Computed values

According to TM, Y4IrS3 (Cmmm, #65) has a density of states within about 0.2 eV of the Fermi level of 0.637 states/eV per atom.
At the r2SCAN meta-GGA level, BaCuSeO6 (P312, #149) shows a density of states within about 0.2 eV of the Fermi level of 0.522 states/eV per atom.
According to vdW-DF-C09, Co6N (P-31m, #162) (ferromagnetic order) has a density of states within about 0.2 eV of the Fermi level of 1.241 states/eV per atom, a spin polarisation near the Fermi level of -48.89 % and a largest spin moment on one atom of 1.276 μB.
At the GGA-PBEsol level, RuCo2NiRhAl5 (Amm2) shows a density of states within about 0.2 eV of the Fermi level of 0.372 states/eV per atom, a spin polarisation near the Fermi level of 6.27 % and a largest spin moment on one atom of 0.145 μB.
At the DFT-LDA level, NbSn2Se4Te2 (P3m1, #156) shows a density of states within about 0.2 eV of the Fermi level of 0.455 states/eV per atom.
According to DFT-LDA, Pd2Au3In2 (C2/m, #12) has a density of states within about 0.2 eV of the Fermi level of 0.290 states/eV per atom.
At the r2SCAN meta-GGA level, PbSnBi2 (Fm-3m, #225) shows a density of states within about 0.2 eV of the Fermi level of 0.627 states/eV per atom and a mean Fermi velocity of 10.82 10⁵ m/s.
At the OFR2 level, Mn3Ga2Si (Cmmm, #65) shows a density of states within about 0.2 eV of the Fermi level of 0.470 states/eV per atom, a spin polarisation near the Fermi level of -28.11 % and a largest spin moment on one atom of 2.534 μB.
At the rSCAN level, Ti2MoC2 (P-6m2) shows a density of states within about 0.2 eV of the Fermi level of 0.419 states/eV per atom.
According to r2SCAN+rVV10, CaNiCoC2 (I-4m2, #119) has a density of states within about 0.2 eV of the Fermi level of 0.633 states/eV per atom.
According to rMS-RPBEl, Ti4NbCo5 (P4/mmm) (at 16 GPa) (remark: doubtful) has a density of states within about 0.2 eV of the Fermi level of 0.696 states/eV per atom and a largest spin moment on one atom of 1.022 μB.
According to DFT-LDA, Ti4IrNi3 (R-3m, #166) ((0001)-plane biaxial strain: -0.8%) has a density of states within about 0.2 eV of the Fermi level of 1.265 states/eV per atom.
According to optPBE-vdW, VAu2Ag6 (C2/m, #12) (remark: not the ground state) has a density of states within about 0.2 eV of the Fermi level of 0.539 states/eV per atom, a spin polarisation near the Fermi level of 31.98 % and a largest spin moment on one atom of 2.261 μB.
At the r2SCAN meta-GGA level, CoAgInBi (Pmn21) (-1.5% uniaxial strain along [100]) shows a density of states within about 0.2 eV of the Fermi level of 0.560 states/eV per atom, an energy relative to the unstrained cell of 0.841 meV/atom and a uniaxial stress, positive in tension of -0.793 GPa.
At the GGA-PBEsol level, W2Ga3 (P-1, #2) (remark: doubtful: it relaxed to a cell whose proportions differ from the given one's by over 8%) shows a density of states within about 0.2 eV of the Fermi level of 0.492 states/eV per atom.
At the TM level, W2TiTe6 (P-6m2, #187) shows a density of states within about 0.2 eV of the Fermi level of 0.230 states/eV per atom.
According to GGA-PBEsol, Au3Bi (I4/mmm, #139) has a density of states within about 0.2 eV of the Fermi level of 0.429 states/eV per atom and a mean Fermi velocity of 6.943 10⁵ m/s.
According to r2SCAN meta-GGA, Mo2GaC (R3m, #160) has a density of states within about 0.2 eV of the Fermi level of 0.483 states/eV per atom and a mean Fermi velocity of 4.815 10⁵ m/s.
According to HSE06 hybrid DFT, Ba3BiO (Pm-3m, #221) ((111)-plane biaxial strain: +1%) has a density of states within about 0.2 eV of the Fermi level of 0.492 states/eV per atom.
According to HSE06 hybrid DFT, TaMoIr2Co4 (Amm2, #38) (remark: doubtful: the cell isn't fully relaxed) has a density of states within about 0.2 eV of the Fermi level of 0.297 states/eV per atom, a spin polarisation near the Fermi level of 21.90 % and a largest spin moment on one atom of 2.228 μB.
At the r2SCAN+SOC level, Sr2ZrTaO6 (Fm-3m, #225) (uniaxial [110] strain of -1.5%) shows a density of states within about 0.2 eV of the Fermi level of 0.196 states/eV per atom.
At the vdW-DF2 level, Ti3Au (Pm-3n) (on the lattice of Zr3Au) shows a density of states within about 0.2 eV of the Fermi level of 1.791 states/eV per atom.
At the MGGAC level, IrPt4Ag3 (P3m1, #156) ((0001)-plane biaxial strain: +1.5%) shows a density of states within about 0.2 eV of the Fermi level of 0.930 states/eV per atom and a spin polarisation near the Fermi level of -6.49 %.
According to r2SCAN meta-GGA, NiCo3 (P4/mmm) has a density of states within about 0.2 eV of the Fermi level of 0.892 states/eV per atom, a spin polarisation near the Fermi level of -68.15 % and a largest spin moment on one atom of 1.991 μB.
At the TPSS level, Ta3CoPd2Ge3 (Amm2, #38) shows a density of states within about 0.2 eV of the Fermi level of 0.727 states/eV per atom.
At the r2SCAN+SOC level, Cs2NaZnF6 (Fm-3m, #225) ((111)-plane biaxial strain: -1%) (remark: doubtful: the average over energy may be far from the value at the Fermi level itself, and can even change the other way) shows a density of states within about 0.2 eV of the Fermi level of 0.917 states/eV per atom.
At the TASK level, AuZn2Pb (P4/mmm, #123) shows a density of states within about 0.2 eV of the Fermi level of 0.315 states/eV per atom and a mean Fermi velocity of 11.66 10⁵ m/s.
According to DFT-LDA, UIrAl (P-62m, #189) has a density of states within about 0.2 eV of the Fermi level of 1.729 states/eV per atom, a spin polarisation near the Fermi level of 50.55 % and a largest spin moment on one atom of 1.223 μB. When it is measured, the ordered moment is 0.93 μB (for U, neutron diffraction).
According to DFT-LDA, Ga2B2N3As (P3m1) has a density of states within about 0.2 eV of the Fermi level of 0.196 states/eV per atom.
At the GGA-PBEsol level, Au2AlFeO4 (R-3m, #166) shows a density of states within about 0.2 eV of the Fermi level of 0.456 states/eV per atom, a spin polarisation near the Fermi level of -97.06 % and a largest spin moment on one atom of 0.903 μB.
At the MS-B86bl level, TiC (P6_3/mmc, #194) shows a density of states within about 0.2 eV of the Fermi level of 0.248 states/eV per atom, a mean Fermi velocity of 4.439 10⁵ m/s and an energy relative to the rocksalt structure of 440.8 meV/atom.
At the r2SCAN meta-GGA level, MnCoZn6 (Fm-3m, #225) shows a density of states within about 0.2 eV of the Fermi level of 0.572 states/eV per atom, a spin polarisation near the Fermi level of -45.88 % and a largest spin moment on one atom of 3.208 μB.